Computed values

formula  symmetry  case  theory  remark  result  experiment
YCoGa5  P4/mmm, tetragonal  V_Y⁰ center, supercell size: 28 atoms, reference: pure elements  r²SCAN  doubtful: it includes the strain energy of another functional's geometry  formation energy E_f 3.31 eV  -
PbSi5C6  Cm, monoclinic  -  PBEsol  -  CBM effective mass 0.31 mₑ  -
B2PAs  P-4m2, tetragonal  H_i⁰ center, calculated in a cell of 32 atoms  AM05  -  net spin magnetization integrated over the cell 0.924 μB; largest atomic spin magnetic moment 0.075 μB  -
MgZn2Te3  P3m1, trigonal  Zn_Te⁰ center (site 5 of 6), calculated in a cell of 36 atoms  r²SCAN  -  mean outward relaxation of the nearest neighbours around the defect -0.094 Å; max. displacement of host atoms 0.155 Å  -
Si-III(110)  -  7.1 Å thick hydrogen-passivated film  PBEsol  doubtful: it includes the strain energy of another functional's geometry  γ (relative to bulk and molecular H2) 0.149 J m⁻²  -
GaAlNAs  P3m1, trigonal  V_N⁰ center, calculated in a cell of 36 atoms  PBEsol  -  density of states within about 0.4 eV of the Fermi energy 0.197 states/eV per atom  -
MoTe2  -  As_Te center in a sheet, doped with 12.5% arsenic  r²SCAN  doubtful  E_vac − E_CBM 4.87 eV  -
LaAlO3  I4/mcm, tetragonal  F_i⁰ center, calculated in a cell of 40 atoms  WC  -  net spin magnetization integrated over the cell 1 μB; largest atomic spin magnetic moment 0.443 μB  -
Sb2SSeI2  Pmn2_1, orthorhombic  -  LDA  -  calculated widest gap in the density of states around E_F 1.298 eV; calculated HOMO-LUMO gap 1.298 eV  -
alpha-TiNBr  Pmmn, orthorhombic  2D slab, 2-layer  HSE06  -  E_vac − E_CBM 5.30 eV  -
In2GaSb3(11-20)  P3m1, trigonal  9.0 Å thick film  PBEsol  -  calculated electronic band gap 0.64 eV  -
wurtzite AlP  P63mc  -  HSE06@PBE  -  calculated E_g (direct) 3.227 eV  AlP (zincblende, F-43m): smallest direct gap = 3.62 eV (298 K)
InGaN2  -  (11-20) film, about 8 Å thick (on the ordered crystal's own axes)  PBEsol  -  lattice parameter a 5.493 Å; b-axis length 5.804 Å; mean nearest-neighbour distance 1.956 Å; geometric thickness (center to center of the outermost atoms) 7.068 Å  -
A15 Nb3Pb  Pm-3n  neutral Pb-on-Nb antisite, 32-atom cell  r²SCAN  -  density of states within about 0.4 eV of the Fermi energy 0.731 states/eV per atom  -
Ta2PdS6  C2/m  -  PBE+D3(BJ)  -  atomic volume 18.7 Å³ per atom  volume = 19.25 Å³/atom (diffraction)
AgNiIn(100)  I4mm, tetragonal  6.3 Å thick film  LDA  -  surface energy γ 1.50 J m⁻²  -
CuGaOS(11-20)  P3m1, trigonal  3.5 Å thick film  MACE-MPA-0 (machine-learned potential)  -  surface energy γ -0.02 J m⁻²  -
TaMoS4  P-6m2, hexagonal  In_Mo center, 1 in every 4 substituted  PBE+D3(BJ)  -  density of states within about 0.4 eV of the Fermi energy 0.588 states/eV per atom  -
PtS2  P-3m1, trigonal  2D slab, 1-layer  PBE+D3(BJ)  -  energy of cleavage 0.57 J m⁻²  -
GaAl5N6  Cm, monoclinic  V_N⁰ center (site 4 of 6), calculated in a cell of 24 atoms  HSE06  -  calculated widest gap in the density of states around E_F 2.519 eV; calculated HOMO-LUMO gap 0.000 eV  -
Ag3Sb  Pmmn  neutral Ag vacancy (site 1 of 2), 32-atom cell, Ag-rich  PET-OMat-S (machine-learned potential)  -  formation energy E_f 0.09 eV  -
BaPbSn2S4  C2/m  (010) surface, 4.2 Å film  PBEsol  -  mean nearest-neighbour distance 2.643 Å; z_max − z_min of the slab's atomic positions 2.240 Å; smallest interatomic separation 2.551 Å  -
CaBrCl(110)  P2/m, monoclinic  14.2 Å thick film  LDA  -  E_vac − E_CBM 2.57 eV  -
Zn5S2Se2Te(100)  Imm2, orthorhombic  4.0 Å thick film  HSE03  -  calculated electronic band gap 2.61 eV  -